[GGA-PBEsol] I2 Li4 Se2 Sr1 (#123): cell parameter a = 4.700 Å, lattice parameter c = 11.27 Å
[GGA-PBE] Ag1 Co1 Sn2 (#31): cell parameter a = 3.337 Å, unit-cell parameter b = 6.880 Å, lattice parameter c = 6.993 Å, density = 8.363 g/cm^3, mean nearest-neighbor separation = 2.652 Å, minimum interatomic distance = 2.576 Å
[r2SCAN+D3(BJ)] β-gallium monoselenide (#194), Cd substituting for Ga, 1-in-16 replacement: cell parameter a = 3.788 Å, lattice parameter c = 15.91 Å, average distance from the impurity site to the 4 nearest atoms = 2.582 Å, change in cell volume per atom = 0.066 %
[r²SCAN] Ga5 Pd1 (#140), Si substituting for Ga (2-fold site), 1-in-20 replacement: cell parameter a = 6.418 Å, lattice parameter c = 9.907 Å, average distance from the impurity site to the 2 nearest atoms = 2.429 Å, change in cell volume per atom = -0.442 %
[GGA-PBEsol] ordered AlAs0.5Sb0.5 (#115): cell parameter a = 4.181 Å, lattice parameter c = 5.920 Å, density = 4.021 g/cm^3, mean nearest-neighbor separation = 2.531 Å, average distance d_avg from Al to the 4 nearest atoms = 2.563 Å
[GGA-PBEsol] C49 hafnium disilicide: cell parameter a = 3.659 Å, unit-cell parameter b = 14.39 Å, lattice parameter c = 3.642 Å, density = 8.125 g/cm^3, mean nearest-neighbor separation = 2.558 Å, minimum interatomic distance = 2.414 Å; vs experiment: a = 3.672, b = 14.57, c = 3.641 Å (diffraction, on the paper's own axes), density 8.03 g/cm³ (orthorhombic, theoretical (X-ray) density)
[PBE+D3(BJ)] Bi1 Sb3 Se3 Te3 (#8): cell parameter a = 7.230 Å, unit-cell parameter b = 4.174 Å, lattice parameter c = 19.53 Å
[GGA-PBE] Hg1 Mg6 Sn1 (#123), Zn substituting for Sn, 1-in-4 replacement: cell parameter a = 4.440 Å, lattice parameter c = 8.883 Å, average distance from the impurity site to the 12 nearest atoms = 3.100 Å, change in cell volume per atom = -1.182 %
[r²SCAN] ordered Sn0.25Si0.25Ge0.5 (#122): cell parameter a = 5.836 Å, lattice parameter c = 11.58 Å, density = 4.920 g/cm^3, mean nearest-neighbor separation = 2.468 Å, closest contact distance among atoms other than hydrogen = 2.411 Å
[r²SCAN] C1 N1 Nb2 (#6), B substituting for C (site 1 of 4), 25% B doping: cell parameter a = 6.315 Å, unit-cell parameter b = 3.156 Å, lattice parameter c = 8.968 Å, average distance from the impurity site to the 6 nearest atoms = 2.269 Å, change in cell volume per atom = 1.026 %
[GGA-PBE] Li1 Mg2 Pt1 (#166), Pd substituting for Pt, doped with 25% palladium and biaxially strained by +2% in the (111) plane: cell parameter a = 4.633 Å, lattice parameter c = 11.07 Å, average distance from the impurity site to the 8 nearest atoms = 2.835 Å, change in cell volume per atom = 0.330 %
[GGA-PBEsol] chalcopyrite BeSiN2 (I-42d), O substituting for N, 1 in 16: cell parameter a = 4.050 Å, lattice parameter c = 8.136 Å, average distance from the impurity site to the 4 nearest atoms = 1.853 Å, change in cell volume per atom = -0.011 %